r2SCAN+rVV10 gives MnRh3Sb4 [Pmna] a highest magnetic moment on any atom of 3.81 Bohr magnetons, a magnetic polarization J of 0.00 T, an abs(P(E_F)) of 0.00 % and an energetic preference for ferromagnetism over the lowest-lying alternative ordering of -26 meV per magnetic atom.
r2SCAN meta-GGA gives Ni2CoS6 [Pnnm] a highest magnetic moment on any atom of 1.21 Bohr magnetons, a magnetic polarization J of 0.00 T and an energetic preference for ferromagnetism over the lowest-lying alternative ordering of -3 meV per magnetic atom.
r2SCAN meta-GGA gives Mn2GaSi [P21] a highest magnetic moment on any atom of 2.95 Bohr magnetons, a magnetic polarization J of 0.00 T, an abs(P(E_F)) of 0.00 % and an energetic preference for ferromagnetism over the lowest-lying alternative ordering of -6 meV per magnetic atom.
r2SCAN meta-GGA predicts that Ba3FeWN5 [Pnma] has a highest magnetic moment on any atom of 3.09 Bohr magnetons, a magnetic polarization J of 0.00 T and an energetic preference for ferromagnetism over the lowest-lying alternative ordering of -600 meV per magnetic atom.
r2SCAN+rVV10 gives CuHg3AlO5 [P-1] a highest magnetic moment on any atom of 0.61 Bohr magnetons, a magnetic polarization J of 0.00 T and an energetic preference for ferromagnetism over the lowest-lying alternative ordering of -26 meV per magnetic atom.
r2SCAN+U gives Ni2PdF6 [P42/mnm] a highest magnetic moment on any atom of 1.74 Bohr magnetons, a magnetic polarization J of 0.00 T and an energetic preference for ferromagnetism over the lowest-lying alternative ordering of -33 meV per magnetic atom.
r2SCAN+rVV10 predicts that CuMnOSe [Pc] (remark: the magnetic order is undecided) has a highest magnetic moment on any atom of 3.99 Bohr magnetons, a magnetic polarization J of 0.27 T, an abs(P(E_F)) of 48 % and an energetic preference for ferromagnetism over the lowest-lying alternative ordering of -59 meV per magnetic atom.
r2SCAN meta-GGA gives Ba2MgIrO6 [R-3m] a highest magnetic moment on any atom of 1.13 Bohr magnetons, a magnetic polarization J of 0.00 T and an energetic preference for ferromagnetism over the lowest-lying alternative ordering of -41 meV per magnetic atom.
r2SCAN meta-GGA gives Nd4Cu5O11 [C2/m] (remark: 4f moments left out) a highest magnetic moment on any atom of 0.58 Bohr magnetons, a magnetic polarization J of 0.00 T and an energetic preference for ferromagnetism over the lowest-lying alternative ordering of -49 meV per magnetic atom.
r2SCAN meta-GGA gives Zr8CrCo15 [R-3m] a highest magnetic moment on any atom of 2.06 Bohr magnetons, a magnetic polarization J of 0.59 T, an abs(P(E_F)) of 14 % and an energetic preference for ferromagnetism over the lowest-lying alternative ordering of 18 meV per magnetic atom.
r2SCAN+U predicts that Ru2VO4F2 [C2/m] has a highest magnetic moment on any atom of 2.19 Bohr magnetons, a magnetic polarization J of 0.00 T, an abs(P(E_F)) of 0.00 % and an energetic preference for ferromagnetism over the lowest-lying alternative ordering of -18 meV per magnetic atom.
r2SCAN+U gives CoAlCrO4 [Imma] a highest magnetic moment on any atom of 2.49 Bohr magnetons, a magnetic polarization J of 0.00 T and an energetic preference for ferromagnetism over the lowest-lying alternative ordering of -37 meV per magnetic atom.
r2SCAN meta-GGA gives LiMnTe2 [I-42d] a highest magnetic moment on any atom of 4.08 Bohr magnetons, a magnetic polarization J of 0.38 T, an abs(P(E_F)) of 100 % and an energetic preference for ferromagnetism over the lowest-lying alternative ordering of 89.2 meV per magnetic atom.
r2SCAN meta-GGA predicts that Ni2Pd2Au [P-3] (remark: the magnetic order is undecided) has a highest magnetic moment on any atom of 0.86 Bohr magnetons, a magnetic polarization J of 0.31 T, an abs(P(E_F)) of 53 % and an energetic preference for ferromagnetism over the lowest-lying alternative ordering of 1 meV per magnetic atom.
r2SCAN meta-GGA gives PuCuHg [Imma] a highest magnetic moment on any atom of 5.15 Bohr magnetons, a magnetic polarization J of 0.00 T, an abs(P(E_F)) of 0.00 % and an energetic preference for ferromagnetism over the lowest-lying alternative ordering of -17 meV per magnetic atom.
r2SCAN+U predicts that SrCuO2 [P6/mmm] (remark: the magnetic order is undecided) has a highest magnetic moment on any atom of 0.55 Bohr magnetons, a magnetic polarization J of 0.00 T and an energetic preference for ferromagnetism over the lowest-lying alternative ordering of -99.1 meV per magnetic atom.
r2SCAN+U gives FeSc3O6 [Pna21] a highest magnetic moment on any atom of 3.76 Bohr magnetons, a magnetic polarization J of 0.00 T and an energetic preference for ferromagnetism over the lowest-lying alternative ordering of -132 meV per magnetic atom.
r2SCAN+rVV10 predicts that MnCuZnP2 [Pmmn] has a highest magnetic moment on any atom of 3.46 Bohr magnetons, a magnetic polarization J of 0.00 T, an abs(P(E_F)) of 0.00 % and an energetic preference for ferromagnetism over the lowest-lying alternative ordering of -283 meV per magnetic atom.
r2SCAN+U gives Ac2CuFeO6 [I4/m] a highest magnetic moment on any atom of 3.73 Bohr magnetons, a magnetic polarization J of 0.28 T and an energetic preference for ferromagnetism over the lowest-lying alternative ordering of -241 meV per magnetic atom.
r2SCAN meta-GGA predicts that CaZrO [R3m] (remark: the magnetic order is undecided) has a highest magnetic moment on any atom of 0.28 Bohr magnetons, a magnetic polarization J of 0.02 T, an abs(P(E_F)) of 66 % and an energetic preference for ferromagnetism over the lowest-lying alternative ordering of 0.0 meV per magnetic atom.
r2SCAN meta-GGA gives MnNb2N3 [Cmcm] a highest magnetic moment on any atom of 3.79 Bohr magnetons, a magnetic polarization J of 0.00 T, an abs(P(E_F)) of 0.00 % and an energetic preference for ferromagnetism over the lowest-lying alternative ordering of -79 meV per magnetic atom.
r2SCAN+rVV10 gives V3Sb4 [Fmmm] a highest magnetic moment on any atom of 0.69 Bohr magnetons, a magnetic polarization J of 0.00 T, an abs(P(E_F)) of 0.00 % and an energetic preference for ferromagnetism over the lowest-lying alternative ordering of -4.1 meV per magnetic atom.
r2SCAN meta-GGA gives Ba2CuSe3 [Pnma] (remark: the magnetic order is undecided) a highest magnetic moment on any atom of 0.17 Bohr magnetons, a magnetic polarization J of 0.00 T, an abs(P(E_F)) of 0.00 % and an energetic preference for ferromagnetism over the lowest-lying alternative ordering of -2 meV per magnetic atom.
r2SCAN+rVV10 gives ZrRuP2 [P63/mmc] (remark: the magnetic order is undecided) a highest magnetic moment on any atom of 0.20 Bohr magnetons, a magnetic polarization J of 0.01 T, an abs(P(E_F)) of 17 % and an energetic preference for ferromagnetism over the lowest-lying alternative ordering of 3 meV per magnetic atom.
r2SCAN+U+rVV10 gives MgCo2Si4O10F2 [P-1] (remark: the magnetic order is undecided) a highest magnetic moment on any atom of 2.63 Bohr magnetons, a magnetic polarization J of 0.31 T and an energetic preference for ferromagnetism over the lowest-lying alternative ordering of 0.0 meV per magnetic atom.
r2SCAN+rVV10 predicts that half-Heusler MnAuSb has a highest magnetic moment on any atom of 4.33 Bohr magnetons, a magnetic polarization J of 0.00 T, an abs(P(E_F)) of 0.00 % and an energetic preference for ferromagnetism over the lowest-lying alternative ordering of -41.2 meV per magnetic atom. In the lab, it shows an ordered moment of 4.2 μB (for Mn).
r2SCAN meta-GGA gives CaLa2IrO6 [P21/c] (remark: the magnetic order is undecided) a highest magnetic moment on any atom of 0.49 Bohr magnetons, a magnetic polarization J of 0.08 T and an energetic preference for ferromagnetism over the lowest-lying alternative ordering of 1 meV per magnetic atom.
r2SCAN meta-GGA gives Ba3Fe2O8 [C2/m] a highest magnetic moment on any atom of 2.05 Bohr magnetons, a magnetic polarization J of 0.00 T and an energetic preference for ferromagnetism over the lowest-lying alternative ordering of -4 meV per magnetic atom.
r2SCAN meta-GGA predicts that MnRu3 [Pm-3m] has a highest magnetic moment on any atom of 3.34 Bohr magnetons, a magnetic polarization J of 0.15 T, an abs(P(E_F)) of 8 % and an energetic preference for ferromagnetism over the lowest-lying alternative ordering of 168 meV per magnetic atom.
r2SCAN+U predicts that Mg4VO5 [I4/m] has a highest magnetic moment on any atom of 2.20 Bohr magnetons, a magnetic polarization J of 0.00 T and an energetic preference for ferromagnetism over the lowest-lying alternative ordering of -41 meV per magnetic atom.
r2SCAN+U+rVV10 predicts that Bi2NiO5 [P1] has a highest magnetic moment on any atom of 1.66 Bohr magnetons, a magnetic polarization J of 0.00 T and an energetic preference for ferromagnetism over the lowest-lying alternative ordering of -51 meV per magnetic atom.
r2SCAN meta-GGA gives Ni5Pd4 [I4/mmm] a highest magnetic moment on any atom of 0.98 Bohr magnetons, a magnetic polarization J of 0.56 T, an abs(P(E_F)) of 78 % and an energetic preference for ferromagnetism over the lowest-lying alternative ordering of 63 meV per magnetic atom.